Simulation summary

DFT-r2SCAN predicts that UPd2Si2 [I4/mmm] (+2.4% biaxial strain in the (001) plane) (remark: doubtful: the cell isn't fully relaxed) has a mean atomic volume of 17 Å³ per atom. When unstrained UPd2Si2 (I4/mmm) is measured, the volume is 17.67 Å³/atom (diffraction).

DFT-PBEsol predicts that Ti2RuAl2 [R3m] (remark: doubtful) has a unit-cell parameter c of 32.39 Å.

DFT-PBEsol gives Au3Te6BrCl2 [#1] a mean atomic volume of 28 Å³ per atom.

DFT-r2SCAN gives CO2 [#136] (initial structure: P41212) (remark: doubtful: it includes the strain energy of another functional's geometry) a total-energy difference E − E_Pbcn of -3.56 meV/atom.

r2SCAN+rVV10 gives ordered PbS0.75Se0.25 [#25] a directionally averaged hole effective mass (harmonic mean) of 0.274 m_e.

PET-MAD-S 1.6 (machine-learned potential) predicts that NaHg2InS4 [Cm] has an enthalpy of formation of -0.6 eV atom⁻¹.

PBEsol+D3 gives Au2CuGa [#225] (remark: doubtful: it includes the strain energy of another functional's geometry) an enthalpy of formation of -0.2 eV atom⁻¹.

DFT-HSE06 predicts that Fe4Pt3Co [#12] has a magnetic moment of 2.0 μ_B/atom.

DFT (LDA) predicts that SbInPAs [R3m] (at 1 GPa) has a N(E) within ~0.2 eV of EF of 0.192 states/eV per atom and a Fermi-surface average of vF of 4.697 10⁵ m/s.

DFT-PBEsol gives Nb11W [Immm] (at 5 GPa) a mean atomic volume of 17 Å³ per atom.

DFT-r2SCAN gives In2WO6 [I-42m] a bulk modulus B0 of 154 GPa.

DFT-r2SCAN gives Lu3CAs [#63] an enthalpy of formation of -1.0 eV atom⁻¹.

MEAM (force field) gives Fe9Co2Mn [P4/mmm] a Voigt–Reuss–Hill shear modulus of 78.89 GPa, a polycrystalline Young's modulus (Hill) of 207.2 GPa, a stiffness matrix element C11 of 330.4 GPa, a stiffness matrix element C12 of 69.02 GPa, a stiffness matrix element C13 of 155.4 GPa and a stiffness matrix element C33 of 244.3 GPa.

HISS predicts that NiAg [#51] (remark: doubtful: the cell isn't fully relaxed) has a magnetic moment of 0.5 μ_B/atom.

HSE06+D3 predicts that C4H8N2O2Se [P-1] (at 1.5 GPa) (remark: doubtful) has a conduction-band effective mass of 2.75 m_e.

DFT (LDA) predicts that Y3In5 [#65] has a theoretical bandgap of 0.0 eV.

TASK gives Na2CN2 [#12] ((001) in-plane biaxial strain of +2%) a conduction-band effective mass of 0.70 m_e.

DFT-PBEsol predicts that Al6AsSb5 [#25] has a bulk modulus B0 of 56 GPa.

EAM (force field) predicts that Ta7W [#166] has a stiffness matrix element C44 of 68.85 GPa, a Poisson's ratio (Voigt–Reuss–Hill average) of 0.335, a polycrystalline longitudinal elastic wave velocity vl of 4.248 km s⁻¹, a transverse elastic wave velocity in the polycrystal of 2.116 km s⁻¹ and a Debye temperature derived from elastic moduli of 271.2 K.

DFT (LDA) gives Ag3NbS3Se [#160] a mean atomic volume of 25 Å³ per atom.

DFT-r2SCAN gives Ti2IrRh5 [#139] a lattice parameter a of 5.411 Å, a unit-cell parameter c of 7.679 Å, a density of 11.85 g/cm³ and an average nearest-neighbor distance of 2.706 Å.

DFT-PBEsol predicts that wurtzite LiBr [P63mc] (remark: without LO-TO splitting) has an ω_max(Γ) of 335 cm-1. In experiments on LiBr (Fm-3m), the highest zone-centre phonon is 171 cm⁻¹ (film, 295 K, far-infrared transmission minimum).

r2SCAN+SOC predicts that Hf2NbAl [#63] (uniaxial [001] strain of -1%) has a N(E) within ~0.2 eV of EF of 0.767 states/eV per atom.

optB88-vdW gives Pt5Ga3 [Pbam] (-3% uniaxial strain along [001]) a N(E) within ~0.4 eV of EF of 0.284 states/eV per atom.